Calculated properties

Crystal; Symmetry; Case; Theory; Remark; Result; experiment
GeSi3; Pmn21; -1.5% biaxial strain in the (010) plane; GFN1-xTB (tight binding); -; atomic volume 22.1 A^3/atom; -
MnNiP; P-62m; -3.6% biaxial strain in the (0001) plane, other dimensions held; LDA; -; "DOS within ~0.2 eV of E_F 0.839 states/eV per atom; highest spin magnetic moment among all atomic sites 0.001 μ_B; total energy per atom referenced to zero strain 19.51 meV per atom; half-trace of the in-plane stress tensor (compression negative) -12.46 GPa"; -
ZrTaCSi; R3m; -; LDA; -; "DOS within ~0.2 eV of E_F 0.648 states/eV per atom; ⟨v_F⟩ 4.003 10⁵ m/s"; -
CoPt; Pm3̄m; -; GGA-PBEsol; -; E_form 0.12 eV per atom; CoPt (P4/mmm): formation enthalpy -25 kJ/mol (thermochemical compilation)
RbNaLi₂O₂; Pmn2₁; +2.4% uniaxial deformation along [001]; GGA-PBEsol; -; "cell parameter a 3.435 Å; cell length b 6.091 Å; c-axis lattice parameter 9.191 Å; theoretical density 2.665 g/cc; mean nearest-neighbour distance 2.100 Å; shortest Na nearest-neighbour distance 2.246 Å"; -
CdPbPCl; P3m1; -; rev-vdW-DF2; -; E_form -0.22 eV per atom; -
CoPtGeSi; Pm; -; MACE-MPA-0 (machine-learned potential); -; E_form -0.46 eV per atom; -
H-LaBO₃; -; -; LDA; doubtful: it includes the strain energy of another functional's geometry; E_form -3.39 eV per atom; -
Ta₂WCN₂; Pm; -; GGA-PBEsol; -; atomic volume 11.2 A^3/atom; -
orthorhombic CoSb₂; -; (010) plane strained biaxially by -1%; MACE-MPA-0 (machine-learned potential); -; atomic volume 20.4 A^3/atom; -
ScInN₂; R3̄m; (0001) plane strained biaxially by -0.75%; GGA-PBEsol; -; "cell parameter a 3.227 Å; c-axis lattice parameter 15.63 Å; theoretical density 6.632 g/cc; mean nearest-neighbour distance 2.255 Å; shortest Sc nearest-neighbour distance 2.236 Å; distance from scandium to the furthest atom in its first coordination sphere 2.236 Å"; -
BiInSe₃; -; freestanding sheet, +0.8% in-plane biaxial strain; CHGNet 0.3.0 (machine-learned potential); -; "total energy per atom referenced to zero strain 0.306 meV per atom; mean normal membrane stress (tension positive) 0.209 N/m"; -